r2SCAN+rVV10 gives a manganese substitutional on vanadium (Mn_V) in GaV2C MAX phase (1 in 16) a near-Fermi-level density of states (DOS, window half-width ≈ 0.4 eV) of 0.536 states/eV per atom, a degree of spin polarisation around E_F of -2.40 %, a net spin magnetization integrated over the cell of 2.135 Bohr magnetons and a maximum local spin moment of 2.745 Bohr magnetons.
M06-SX predicts that a neutral As-on-Sb antisite (site 3 of 3) in Ga6AlAs4Sb3 (P1) (28-atom cell) has a computed largest energy gap near the Fermi level of 1.082 eV and a computed E_gap (HOMO-LUMO) of 1.082 eV.
HISS gives Zn substituting for Si in HfNi2Si2 (I4/mmm) (1 in 10) a near-Fermi-level density of states (DOS, window half-width ≈ 0.4 eV) of 0.375 states/eV per atom.
r2SCAN+rVV10 predicts that Ni substituting for Al (6-fold site) in CaAl2SiO6 (Cc) (1 in 8) has a net spin magnetization integrated over the cell of 3 Bohr magnetons and a maximum local spin moment of 2.021 Bohr magnetons.
HISS+SOC gives the HgCd4S4Se (11-20) surface (R3m, rhombohedral) (4.2 Å film) an EA of 3.6 eV.
HSE06 gives a ruthenium substitutional on iron (Ru_Fe) in Al3Fe (P42/mnm, tetragonal) (1 in 8) an a-axis lattice constant of 6.240 Å, a lattice constant c of 6.302 Å, an average distance from the dopant site to its 9 nearest neighbors of 2.495 Å and a change in cell volume per atom of 1.751 %.
PET-MAD-S 1.6 (machine-learned potential) predicts that Au4Sr2Ba2AsP3 (C2, monoclinic) has a polycrystalline shear wave velocity of 2.026 km s⁻¹ and a Debye temperature (elastic) of 229.9 K.
LDA predicts that a (010) surface slab of PbS2 (about 10 Å thick, with Mn for the outermost Pb) has a workfunction of 5.2 eV.
HSE06 predicts that a neutral F interstitial in In3PAs2 (P63mc) (36-atom cell) has a computed largest energy gap near the Fermi level of 0.682 eV and a computed E_gap (HOMO-LUMO) of 0.000 eV. When undoped In3PAs2 (alloy, F-43m) is measured, the band gap is 0.7 eV (0 K, transmission edge and photoluminescence).
HISS+SOC gives Al3PtRu2 (Cmmm, orthorhombic) a near-Fermi-level density of states (DOS, window half-width ≈ 0.4 eV) of 0.174 states/eV per atom.
r2SCAN predicts that the AlRbS2 (110) surface (Ama2, orthorhombic) (7.8 Å film) has a computed VBM–CBM gap of 3.0 eV.
HSE06 predicts that Zn3CdS4 (R3m, rhombohedral) has a heat of formation of -0.9 eV per atom.
HSE06 gives In3GaAlSb5 (Imm2) a V/N of 33 Å3/atom.
TM gives a sheet of BiTe2 (C2/m) (1 layer) a valence band maximum below the vacuum level of 4.9 eV.
r2SCAN gives the AlAg6 (11-20) surface (R-3, rhombohedral) (11.3 Å film) a surface energy of 1.1 J m-2.
HSE06 gives CuPt14Ta (P4/mmm, tetragonal) a near-Fermi-level density of states (DOS, window half-width ≈ 0.4 eV) of 0.739 states/eV per atom, a modulus of rigidity (Hill average) of 73.37 GPa, a modulus of elasticity (Hill average) of 201.6 GPa, an elastic modulus C11 of 429.3 GPa, an elastic modulus C12 of 160.1 GPa and an elastic modulus C13 of 215.0 GPa.
r2SCAN predicts that a rhenium substitutional on indium (Re_In) in monoclinic In2Ge2O7 (1 in 6) has an a-axis lattice constant of 6.841 Å, a lattice constant b of 8.723 Å, a lattice constant c of 4.922 Å, an average distance from the dopant site to its 6 nearest neighbors of 2.017 Å and a change in cell volume per atom of 0.108 %.
r2SCAN predicts that the (0001) surface of Pd3Se2 (R32) (10.4 Å film) has a workfunction of 5.3 eV.
r2SCAN predicts that the neutral scandium self-interstitial (Sc_i) in AlPt4Sc2Si3 (P-4m2, tetragonal) (40-atom cell) has a maximum change in position of a host atom of 1.720 Å.
PET-OMat-S (machine-learned potential) gives RuSc4Mg3 (P4/mmm, tetragonal) an elastic modulus C44 of 45.60 GPa, a Poisson's ratio (Voigt–Reuss–Hill average) of 0.270, a polycrystalline P-wave velocity of 5.435 km s⁻¹, a polycrystalline shear wave velocity of 3.049 km s⁻¹ and a Debye temperature (elastic) of 360.4 K.
r2SCAN gives the Cd2MgSSe2 (100) surface (Imm2, orthorhombic) (12.6 Å film) a valence band maximum below the vacuum level of 6.3 eV.
MGGAC gives Sr2CuO2ClI (I4mm) a near-Fermi-level density of states (DOS, window half-width ≈ 0.4 eV) of 0.130 states/eV per atom.
HISS gives a (100) film of Co2PtSi2 (about 13 Å thick (on the ordered crystal's own axes), with Ir for the outermost Co) a near-Fermi-level density of states (DOS, window half-width ≈ 0.2 eV) of 0.408 states/eV per atom.
PBEsol predicts that an arsenic substitutional on germanium (As_Ge) in Ru4GeSi3 (P4/mmm, tetragonal) (1 in 4) has an energy of substitution of 0.7 eV.
HSE06 gives a neutral Sc vacancy in ScRh2Si (I4/mmm) (32-atom cell, from the pure elements) (remark: doubtful: it includes the strain energy of another functional's geometry) a formation enthalpy of 3.2 eV.
r2SCAN gives Cd4BeSe4S (I-4, tetragonal) a D_calc of 5.274 g/cm³, a mean nearest-neighbour distance of 2.400 Å, an a-axis lattice constant of 9.266 Å, a lattice constant c of 5.915 Å, an average Se nearest-neighbor distance of 2.256 Å and an average S nearest-neighbor distance of 2.543 Å.
MACE-MPA-0 (machine-learned potential) predicts that a neutral Li vacancy (site 2 of 2) in Li2AgMnCl6 (P1) (30-atom cell, from the pure elements) has a formation enthalpy of 3.4 eV.
PBEsol predicts that the GaZr2C (11-20) surface (R3m, rhombohedral) (9.9 Å film) has a workfunction of 2.8 eV.
LDA gives HfSc2Ca3As6 (C2/m, monoclinic) a near-Fermi-level density of states (DOS, window half-width ≈ 0.4 eV) of 0.454 states/eV per atom.
r2SCAN predicts that Fe4TaHf3 (P4/mmm, tetragonal) has a near-Fermi-level density of states (DOS, window half-width ≈ 0.4 eV) of 0.502 states/eV per atom, a degree of spin polarisation around E_F of 43.77 % and a maximum local spin moment of 1.252 Bohr magnetons.
HSE06 gives Ga2InScO6 (Imm2, orthorhombic) an energy relative to the composition-weighted average of InGaO3 and ScGaO3 in their P63/mmc forms of 14.03 meV atom⁻¹.
HSE06 gives neutral interstitial oxygen (O_i) in Mo4Ta (I4/mmm, tetragonal) (25-atom cell, Ta-rich) (remark: doubtful: it includes the strain energy of another functional's geometry) a formation enthalpy of -0.5 eV.